Ba2 Cu1 Hg1 O4 [P4/mmm, #123]
functional: DFT-r2SCAN
shear elastic modulus: 26 GPa
E: 69 GPa

C1 Cr3 Fe1 Ni1 Si1 [F-43m, #216]
functional: DFT-r2SCAN
shear elastic modulus: 116 GPa
E: 285 GPa

Mn2Cu [Immm]
functional: DFT-r2SCAN
shear elastic modulus: 63 GPa
E: 155 GPa

Ti3V2Mo3C8 [P63/mmc]
functional: DFT-r2SCAN
shear elastic modulus: 209 GPa
E: 513 GPa

O3 Sc2 [R-3c, #167]
functional: DFT-r2SCAN
shear elastic modulus: 89 GPa
E: 231 GPa
lab value: O3 Sc2 (Ia-3): shear modulus = 90.5 GPa (on a polycrystal), Young's modulus = 241.24 GPa (ceramic, transparent, low porosity)

Cr2 Fe1 O4 [I4₁/amd, #141]
functional: r²SCAN+U+rVV10
shear elastic modulus: 69 GPa
E: 186 GPa
lab value: Cr2 Fe1 O4 (chromite, spinel, Fd-3m): shear modulus = 104.9 GPa (single crystal, 298 K)

O3 Si1 Zn1 [Cm, #8]
functional: DFT-r2SCAN
shear elastic modulus: 29 GPa
E: 76 GPa

FeSc4SbO10 [Pm]
functional: r²SCAN+U
shear elastic modulus: 86 GPa
E: 222 GPa

B1 C1 Li1 [P6₃/mmc, #194]
functional: DFT-r2SCAN
shear elastic modulus: 140 GPa
E: 324 GPa

Fe4 Mg1 Zr1 [F-43m, #216]
functional: DFT-PBEsol
shear elastic modulus: 87 GPa
E: 222 GPa

Co1 Fe3 Ir2 [Cmmm, #65]
functional: DFT-r2SCAN
shear elastic modulus: 85 GPa
E: 228 GPa

Cd1 Mg1 Se1 Te1 [R3m, #160]
functional: r²SCAN+rVV10
shear elastic modulus: 15 GPa
E: 40 GPa

Hf1 Nb1 Sb2 Th2 [Immm, #71]
functional: DFT-r2SCAN
shear elastic modulus: 43 GPa
E: 113 GPa

C1 Ca1 O3 [P-1, #2]
functional: DFT-r2SCAN
shear elastic modulus: 29 GPa
E: 77 GPa
lab value: C1 Ca1 O3 (calcite, R-3c): shear modulus = 32 GPa (isotropic polycrystal average), Young's modulus = 84.3 GPa

MnS [R-3m]
functional: r²SCAN+rVV10
shear elastic modulus: 11 GPa
E: 30 GPa

O4 Sc2 Y1 [Pm, #6]
functional: DFT-r2SCAN
shear elastic modulus: 95 GPa
E: 240 GPa